Calculated properties

Compound	Space group	System	Functional	Remark	Result	experiment
hexagonal ordered NaSe0.5S0.5	P6_3mc, #186	-0.8% isotropic strain within the (10-10) plane	HSE06 hybrid DFT	-	c 10.44 Å; density 2.763 g/cc; mean nearest-neighbor separation 2.602 Å; minimum first-shell distance around S 2.282 Å; longest S bond length in the first coordination shell 2.282 Å; ε⊥ (normal to the (10-10) plane) 0.488 %	-
rhombohedral Hg2Mg5S4Se3	R3m, #160	+4.5% isotropic strain within the (11-20) plane	HSE06 hybrid DFT	-	c 74.00 Å; density 3.994 g/cc; mean nearest-neighbor separation 2.556 Å; minimum first-shell distance around S 2.511 Å; longest S bond length in the first coordination shell 2.624 Å; ε⊥ (normal to the (11-20) plane) -3.854 %	-
Mg4ZnGa	P4/mmm	-1.5% uniaxial strain along [100]	r2SCAN meta-GGA	doubtful	c 11.14 Å	-
hexagonal hafnium(IV) telluride	P6_3mc, #186	-	r2SCAN+D3(BJ)	doubtful	c 13.73 Å	-
cassiterite (tin(IV) oxide)	-	-3% isotropic strain within the (100) plane	HSE06 hybrid DFT	-	c 3.093 Å; density 7.107 g/cc; mean nearest-neighbor separation 2.033 Å; minimum first-shell distance around Sn 2.033 Å; longest Sn bond length in the first coordination shell 2.063 Å; ε⊥ (normal to the (100) plane) 3.805 %	unstrained SnO2 (cassiterite, P42/mnm): a = 4.73, c = 3.18 Å; unstrained SnO2 (tetragonal, P42/mnm): density = 6.85 g/cm³ (298 K)
rhombohedral gallium monosulfide	R-3m, #166	+2.4% axial strain in the [11-20] direction	HSE06+D3	-	c 23.43 Å; density 3.817 g/cc; mean nearest-neighbor separation 2.323 Å; minimum first-shell distance around S 2.323 Å; longest S bond length in the first coordination shell 2.345 Å; average lateral strain -1.078 %	unstrained GaS (3-layer polytype, R-3m): a = 3.605, c = 23.45 Å (powder X-ray diffraction); unstrained GaS (P63/mmc): density = 3.86 g/cm³ (298 K)
tetragonal Ti-Pt-Bi compound Ti3Pt4Bi4	I-42m, #121	-1% isotropic strain within the (100) plane	HSE06 hybrid DFT	-	c 12.23 Å; density 11.90 g/cc; mean nearest-neighbor separation 2.655 Å; minimum first-shell distance around Pt 2.588 Å; longest Pt bond length in the first coordination shell 2.767 Å; ε⊥ (normal to the (100) plane) 1.234 %	-
tetragonal ditantalum silicide	I4/mcm, #140	-0.8% axial strain in the [100] direction	r2SCAN meta-GGA	-	c 5.055 Å; density 13.52 g/cc; mean nearest-neighbor separation 2.593 Å; minimum first-shell distance around Ta 2.626 Å; longest Ta bond length in the first coordination shell 3.275 Å; average lateral strain 0.265 %	unstrained Ta2Si (Al2Cu type, tetragonal, I4/mcm): a = 6.157, c = 5.039 Å; unstrained Ta2Si (I4/mcm): density = 13.54 g/cm³ (X-ray)
tetragonal Pb4CdS4Te	I4/m, #87	+1% axial strain in the [100] direction	HSE06 hybrid DFT	-	c 5.978 Å; density 7.288 g/cc; mean nearest-neighbor separation 2.796 Å; minimum first-shell distance around Pb 2.765 Å; longest Pb bond length in the first coordination shell 3.421 Å; average lateral strain -0.227 %	-
tetragonal Co-Cu-Al compound CoCuAl	I4mm, #107	-1.5% axial strain in the [100] direction	r2SCAN meta-GGA	-	c 8.678 Å; density 7.180 g/cc; mean nearest-neighbor separation 2.428 Å; minimum first-shell distance around Cu 2.482 Å; longest Cu bond length in the first coordination shell 2.865 Å	-
tetragonal barium iridium copper oxide Ba2IrCuO6	I4/m, #87	+3% isotropic strain within the (100) plane	DFT (PBEsol)	-	c 8.941 Å; density 7.661 g/cc; mean nearest-neighbor separation 2.103 Å; minimum first-shell distance around Ba 2.703 Å; longest Ba bond length in the first coordination shell 3.164 Å; ε⊥ (normal to the (100) plane) -2.183 %	-
rhombohedral HgGa4As4Se	R3m, #160	+1.2% axial strain in the [1-100] direction	HSE06 hybrid DFT	-	c 50.43 Å; density 5.911 g/cc; mean nearest-neighbor separation 2.466 Å; minimum first-shell distance around Hg 2.552 Å; longest Hg bond length in the first coordination shell 2.684 Å; average lateral strain -0.290 %	-
tetragonal W-Pt compound WPt4	I4/m, #87	+2.4% isotropic strain within the (110) plane	r2SCAN meta-GGA	-	c 3.999 Å; density 20.50 g/cc; mean nearest-neighbor separation 2.737 Å; minimum first-shell distance around Pt 2.734 Å; longest Pt bond length in the first coordination shell 2.947 Å; ε⊥ (normal to the (110) plane) -2.481 %	-
CdS	R3m	+1.5% uniaxial strain along [1-100]	HSE06 hybrid DFT	-	c 50.73 Å; density 4.675 g/cc; mean nearest-neighbor separation 2.552 Å; minimum first-shell distance around S 2.552 Å; longest S bond length in the first coordination shell 2.559 Å; average lateral strain -0.525 %	unstrained CdS (greenockite, P63mc): density = 4.9 g/cm³ (298 K)
hexagonal CsClF2	P6_3/mmc, #194	-	HSE06 hybrid DFT	doubtful: two programs disagree under PBEsol	c 11.70 Å	-
tetragonal Sc-Nb-Fe compound ScNb4Fe5	P4/mmm, #123	+2.4% axial strain in the [100] direction	DFT (PBEsol)	-	c 15.14 Å; density 8.208 g/cc; mean nearest-neighbor separation 2.613 Å; minimum first-shell distance around Nb 2.565 Å; longest Nb bond length in the first coordination shell 2.635 Å; average lateral strain -0.779 %	-